Simulation summary

PET-MAD-S 1.6 (machine-learned potential) predicts that wurtzite gallium nitride (+3% (11-20) biaxial strain, out-of-plane dimension fixed) has a lowest optical phonon at the zone centre (negative if imaginary) of 140.7 cm⁻¹.

RPBE predicts that Ti2PtAu intermetallic (space group P4/mmm) (in the unit cell of Ti2PtCu) (remark: doubtful) has a mean Fermi velocity of 2.971 10⁵ m/s.

r²SCAN predicts that ordered Si0.5Ge0.5 (space group Imm2) has a volume of 22.7 Å³ per atom.

rev-vdW-DF2 predicts that WMo3Se4Te4 (space group Pm) has a mean electron effective mass of 0.55 electron masses.

GGA-PBEsol gives TaRuIrCo intermetallic (space group Pmmm) a lattice constant a of 3.761 Å, a lattice constant b of 3.772 Å, a lattice constant c of 3.823 Å, a density of 16.33 g/cm³ and a mean distance to the nearest neighbour of 2.663 Å.

SCAN gives the silver gold nitride AgAu2N (space group P4/mmm) a lowest optical phonon at the zone centre (negative if imaginary) of -30.44 cm⁻¹.

GGA-PBEsol gives Fe2Ni intermetallic (space group C2/m) (under biaxial strain of -1% in the (001) plane) a net magnetic moment of 1.75 μB per atom.

GFN1-xTB (tight binding) gives zinc-blende aluminum phosphide (space group F-43m) a volume of 21.5 Å³ per atom.

GGA-PBEsol predicts that SnGeS2 (space group R-3m) (on the lattice of SnGeSe2) has a mean distance to the nearest neighbour of 2.843 Å and a mean distance from the S site to its 6 nearest neighbours of 2.878 Å.

Stillinger-Weber (force field) predicts that CdHgSTe (space group Pmm2) (under biaxial strain of +1% in the (001) plane) has a volume of 29.3 Å³ per atom.

HSE06@PBE predicts that a freestanding sheet of HfPt2SSe5 (uniaxially strained by +2% along a shortest lattice vector, transverse dimensions unchanged) (remark: doubtful) has an ionization potential of 6.02 eV.

GGA-PBE gives MnRuPt2Ni4 intermetallic (space group Pmm2) a density of 12.54 g/cm³, a mean distance to the nearest neighbour of 2.579 Å, a lattice constant a of 3.714 Å, a lattice constant b of 3.729 Å, a lattice constant c of 7.469 Å and a mean distance from the Ru site to its 12 nearest neighbours of 2.602 Å.

GGA-PBE predicts that the platinum nickel silicide PtNi7Si8 (space group Cm) (-3% uniaxial strain parallel to [010]) has a lattice constant a of 11.55 Å, a lattice constant b of 6.541 Å, a lattice constant c of 5.336 Å, a density of 6.845 g/cm³, a mean distance to the nearest neighbour of 2.304 Å and a shortest distance from Pt to its first shell of neighbours of 2.385 Å.

GGA-PBE predicts that ZrSi3C4 (space group Pm) (pressure: 3 GPa) has a volume of 12.9 Å³ per atom.

GGA-PBEsol gives CuAu-ordered In0.5Ga0.5Sb (remark: doubtful: the k-mesh, or the interpolation on it, may be too coarse) a shear modulus (Hill average) of 22.64 GPa, a Young's modulus (Hill average) of 58.27 GPa, an elastic constant C11 of 76.49 GPa, an elastic constant C12 of 26.32 GPa, a Poisson's ratio (Hill average) of 0.287 and a Vickers hardness (empirical estimate) of 3.419 GPa.

DFT-LDA gives Cd3Ga2SnO8 (space group Cm) (-1.2% biaxial strain in the (001) plane) an energy relative to the unstrained cell of 2.329 meV/atom and a mean in-plane stress, positive in tension of -2.374 GPa.

GGA-PBEsol predicts that CoCu2Al2 intermetallic (space group R3m) has a volume of 12.5 Å³ per atom.

GGA-PBEsol gives Hg2AsF (space group R-3m) (pressure: 10 GPa) a density of 12.62 g/cm³.

r²SCAN gives Hg2Ni2OF6 (space group Fd-3m) a largest spin moment on one atom of 1.760 μB.

WC predicts that hcp titanium (under biaxial strain of +0.8% in the (0001) plane) has a density of states within about 0.2 eV of the Fermi level of 1.067 states/eV per atom and a mean Fermi velocity of 2.747 10⁵ m/s.

r²SCAN predicts that TaNbCN (space group P-6) (under biaxial strain of -0.75% in the (11-20) plane) has a computed band gap of 0.00 eV.

Experimentally, MgAl2S4 (Pnma) has a volume of 19.10 Å³/atom (diffraction). GGA-PBEsol predicts that olivine-type magnesium thioaluminate has a volume of 18.9 Å³ per atom.

GGA-PBE predicts that the molybdenum vanadium sulfide MoVS4 (space group P-6m2) has a net magnetic moment of 0.14 μB per atom.

PW91 gives ZrGeTiSiSe8 (space group I-4m2) (pressure: 10 GPa) a computed band gap of 0.00 eV.

GGA-PBEsol gives TaZn3 (space group Pm-3m) a volume of 14.5 Å³ per atom.

GFN1-xTB (tight binding) gives SiSn (space group R3m) (-3% biaxial strain in the (0001) plane, other dimensions held) an energy relative to the unstrained cell of 23.28 meV/atom and a mean in-plane stress, positive in tension of -4.860 GPa.

CHGNet 0.3.0 (machine-learned potential) predicts that Ca2HfGeO6 (space group P4/mmm) has a lowest optical phonon at the zone centre (negative if imaginary) of -185.9 cm⁻¹.

PW91 gives the titanium tantalum aluminum carbide Ti3Ta3Al2C4 (space group P-3m1) (remark: doubtful: it includes the strain energy of another functional's geometry) a formation energy of -0.77 eV per atom.

Measurements on unstrained BaTiO3 (tetragonal perovskite, P4mm) find a highest zone-centre phonon of 520 cm⁻¹ (powder, 300 K, Raman spectroscopy). PET-OMAD-S (machine-learned potential) predicts that tetragonal BaTiO3 (space group P4mm) (+2.4% biaxial strain in the (100) plane, other dimensions held) (remark: without LO-TO splitting) has a highest zone-center phonon frequency of 560 cm⁻¹.

LAK predicts that titanium orthosilicate (space group F-43m) has a lowest optical phonon at the zone centre (negative if imaginary) of -40.43 cm⁻¹.

GGA-PBEsol predicts that the lead tin telluride PbSnTe2 (space group P4/mmm) (+0.75% uniaxial strain parallel to [100]) has a volume of 32.4 Å³ per atom.

r²SCAN+D3(BJ)-ATM gives InAl2P2Sb (space group P3m1) (on the lattice of InAl2P2As) a lowest optical phonon at the zone centre (negative if imaginary) of 39.80 cm⁻¹.